Computed values

SnMgSSe (P-4m2) by GW (G₀W₀@r2SCAN) → theoretical minimum vertical band gap 1.147 eV
OsPd$_{5}$ (Cmmm) by r2SCAN+rVV10 → average volume per atom 15 Å³/atom
SrMgO$_{2}$ (P4/nmm) by PBEsol → CBM effective mass 0.55 m_e
YTi2TaO8 (I-4m2), on the lattice of LaTi2TaO8 by DD-r2SCANH → theoretical minimum vertical band gap 4.870 eV
Ca$_{3}$PdAl$_{3}$Ge$_{2}$ (P$\bar{6}$2m) by LDA → average volume per atom 19 Å³/atom
Nb$_{2}$Pd (Fmmm), +1% biaxial strain in the (100) plane, other dimensions held by HSE12s → lowest optical phonon frequency at Γ (imaginary shown as negative) 74.23 cm-1
Ruddlesden–Popper K$_{2}$SrTa$_{2}$O$_{7}$ by SCAN+rVV10 → average volume per atom 14 Å³/atom [experiment: volume 14.42 Å³/atom (diffraction)]
VWC (P31m) by PBEsol → elastic tensor component C$_{33}$ 494.8 GPa, elastic tensor component C$_{44}$ 179.0 GPa, Poisson's ratio (Hill) 0.279, polycrystalline longitudinal elastic wave velocity v$_{l}$ 6.652 km s⁻¹, polycrystalline shear wave velocity 3.684 km s⁻¹, Debye temperature Θ$_{D}$ from the average sound velocity 542.0 K
YScSn (P4/nmm) by LDA → DOS near E$_{F}$ (about ±0.2 eV) 1.067 states/eV per atom
TiS$_{2}$ (P4$_{2}$/mnm) by CHGNet 0.3.0 (machine-learned potential) → lowest optical phonon frequency at Γ (imaginary shown as negative) -156.3 cm-1
Rb4ClBr3 (Pm-3m), +2.4% uniaxial strain along [110] by BEEF-vdW (remark: without LO-TO splitting) → ω$_{max}$(Γ) 94 cm-1
Sn$_{5}$GeSi$_{3}$C$_{3}$ (Cm), +2% biaxial strain in the (010) plane by CHGNet 0.3.0 (machine-learned potential) → average volume per atom 21 Å³/atom
Rb$_{2}$Na$_{2}$MgZn$_{3}$P$_{4}$ (Fmm2) by r2SCAN → density 3.317 g/cm³, average nearest-neighbor distance ⟨d$_{NN}$⟩ 2.712 Å, unit cell dimension a 8.281 Å, unit-cell edge length b 8.359 Å, cell length c 16.24 Å, average bond length from Rb to its 13 closest atoms 3.704 Å
TaNbCo3Cu (R3m) by HSE06 → theoretical band-gap energy 0.0 eV
chalcopyrite ZnGeP$_{2}$ (I$\bar{4}$2d) by HSE06 → formation energy from the elements -0.3 eV/atom [experiment: formation enthalpy -96.7 kJ/mol]
MgZnSiO4 (Cmc21) by rigid-ion Morse (force field) (remark: doubtful: the cell and its end members may not have kept one structure) → mixing enthalpy with respect to Cmc21 Mg$_{2}$SiO$_{4}$ and Cmc21 Zn$_{2}$SiO$_{4}$ 10.96 meV/atom
IrNi$_{7}$ (Fm$\bar{3}$m) by r2SCAN → average volume per atom 11 Å³/atom
Ru2IrCuAl2 (F222) by PBEsol → formation energy from the elements -0.1 eV/atom
Sr$_{2}$Pb (Fm$\bar{3}$m) by WC (remark: without LO-TO splitting) → ω$_{max}$(Γ) 109 cm-1
cubic BAs (F-43m), +3.6% shear strain between [110] and [001] by HSE06 → theoretical band-gap energy 1.7 eV [experiment: unstrained BAs (cubic (zinc blende), F-43m): band gap 1.82 eV (single crystal, 300 K, UV-visible absorption)]
Zr$_{6}$WPt (I4/mmm) by HSE06 → theoretical band-gap energy 0.0 eV
NaIn$_{3}$Sb$_{2}$Te$_{2}$ (P$\bar{4}$m2) by r2SCAN → directional harmonic mean hole mass ⟨1/m$_{h}$*⟩⁻¹ 0.192 m_e
ordered Ba$_{0.5}$Ca$_{0.5}$Y$_{2}$ (P4/mmm) by SCAN+rVV10 → average volume per atom 38 Å³/atom
AlB2-type NbB$_{2}$, -0.8% biaxial strain in the (10-10) plane by HSE06 → average volume per atom 9 Å³/atom
MgZn$_{2}$Te$_{3}$ (Cmc2$_{1}$) by MACE-MPA-0 (machine-learned potential) (remark: without LO-TO splitting) → ω$_{max}$(Γ) 230 cm-1
Ba$_{2}$TiPbO$_{6}$ (Amm2) by LDA (remark: doubtful: it includes the strain energy of another functional's geometry) → formation energy from the elements -2.7 eV/atom
Sr2CuO2Cl (R-3m) by PBEsol → Hill-averaged shear modulus G$_{H}$ 19.91 GPa, E$_{VRH}$ 53.37 GPa, elastic tensor component C$_{11}$ 88.86 GPa, elastic tensor component C$_{12}$ 46.58 GPa, elastic tensor component C$_{13}$ 36.80 GPa
InAl$_{2}$As$_{2}$Sb (Imm2) by r2SCAN → theoretical band-gap energy 0.9 eV
ordered AuMg$_{0.5}$Zn$_{0.5}$ (P4/mmm) by MACE-MPA-0 (machine-learned potential) → Hill-averaged shear modulus G$_{H}$ 21.95 GPa, E$_{VRH}$ 61.06 GPa, elastic tensor component C$_{11}$ 103.0 GPa, elastic tensor component C$_{12}$ 88.49 GPa, elastic tensor component C$_{13}$ 88.02 GPa, elastic tensor component C$_{33}$ 104.0 GPa
MgZnO2 (R-3m) by HSE06 (remark: doubtful: it includes the strain energy of another functional's geometry) → formation energy from the elements -2.1 eV/atom
Ca3BrCl5 (Amm2) by r2SCAN → formation energy from the elements -2.6 eV/atom
RbAuS$_{2}$ (P4/mbm) by r2SCAN+D3(BJ) → theoretical band-gap energy 1.4 eV